First-principles data

Formula; Space group; Case; Theory; Remark; Highest-frequency Γ mode without LO–TO splitting [cm-1]; measured
trigonal Cd3STe3Zn; No. 156; -; PBEsol; without LO-TO splitting; 269; -
orthorhombic BaCaZnBi2 intermetallic; No. 36; biaxially strained by +1.5% in the (001) plane; PET-OMAD-S+D3(BJ) (machine-learned potential); without LO-TO splitting; 228; -
monoclinic hafnium titanium oxide (HfTi2O6); No. 8; -; PBEsol; without LO-TO splitting; 787; -
monoclinic iridium tin telluride (IrSnTe); No. 14; biaxially strained by -1.5% in the (001) plane; PBEsol; without LO-TO splitting; 233; -
LaCoZn; P-6m2; -; PET-OMat-S (machine-learned potential); without LO-TO splitting; 210; -
rhombohedral Hf2V3Co intermetallic; No. 166; -2% [11-20] uniaxial strain; PBEsol; without LO-TO splitting; 333; -
rhombohedral ClHTeZr; No. 160; -; rVV10; without LO-TO splitting; 1092; -
orthorhombic bismuth niobium oxide (BiNbO4); No. 36; -; SevenNet-l3i5 (machine-learned potential); without LO-TO splitting; 862; BiNbO4 (Pnna): highest zone-centre phonon 894 cm⁻¹ (powder, Raman scattering at room temperature)